Computed values

crystal	space group	expt.	functional	remark	volume [Å^3/atom]
cubic HfNiGe	F-43m, No. 216	-	SevenNet-l3i5 (machine-learned potential)	-	17
rhombohedral YLuO3	R-3, No. 148	-	r2SCAN+SOC	-	14
tetragonal ScPd7Ge2	I4/mmm, No. 139	-	SevenNet-l3i5 (machine-learned potential)	-	17
tetragonal Hf3Cu5	P4/mmm, No. 123	-	MACE-MPA-0 (machine-learned potential)	-	16
orthorhombic NiSnSb	Pmn21, No. 31	-	r2SCAN+rVV10	-	20
orthorhombic CdIrAl2	Cmcm, No. 63	-	DFT-r2SCAN	-	17
trigonal NaRhS2	P-3m1, No. 164	-	PET-OMat-S (machine-learned potential)	-	18
tetragonal Ir3Rh	I4/mmm, No. 139	-	DFT-PBEsol	-	14
orthorhombic LiCu3AgZn4	Imm2, No. 44	-	DFT-HSE06	-	14
trigonal La2Ir	P-3m1, No. 164	-	PET-OMAD-S (machine-learned potential)	doubtful: it relaxed to a cell whose proportions differ from the given one's by over 8%	31
tetragonal MnCo3Al4	P4/mmm, No. 123	-	DFT-PBEsol	-	12
orthorhombic Mg2LaPt	Cmcm, No. 63	-	DFT-r2SCAN	-	23
tetragonal Mg2Pt5As2	P4/mmm, No. 123	-	LAK	doubtful: it relaxed to a cell whose proportions differ from the given one's by over 8%	18
orthorhombic Mn3Fe6SiGe2	Immm, No. 71	-	PET-OMat-S (machine-learned potential)	-	11
rhombohedral Nb6Mn7	R-3m, No. 166	-	DFT-r2SCAN	-	14
rhombohedral Ca2AsI	R-3m, No. 166	volume 31.10 Å³/atom (diffraction)	r2SCAN+rVV10	-	30
monoclinic ZnHgSe2	Cm, No. 8	-	SevenNet-0+D3(BJ) (machine-learned potential)	-	26
Co3GaIn3	R-3m	-	DFT-r2SCAN	-	16
hexagonal GeS	P63mc, No. 186	GeS (Pnma): volume 20.48 Å³/atom (diffraction)	rVV10	-	23
rhombohedral Ga4BAs4Sb	R3m, No. 160	-	PET-OMat-S (machine-learned potential)	-	23
tetragonal Sr2Ca3Bi2O2	P-4m2, No. 115	-	MS0	-	26
rhombohedral MoPd2	R-3m, No. 166	-	MS-B86bl	-	15
monoclinic SnMoSe3Te	Pm, No. 6	-	DFT (LDA)	-	24
hexagonal Ti3Ni3Ge2Si	P-62m, No. 189	-	PET-OMat-S (machine-learned potential)	-	14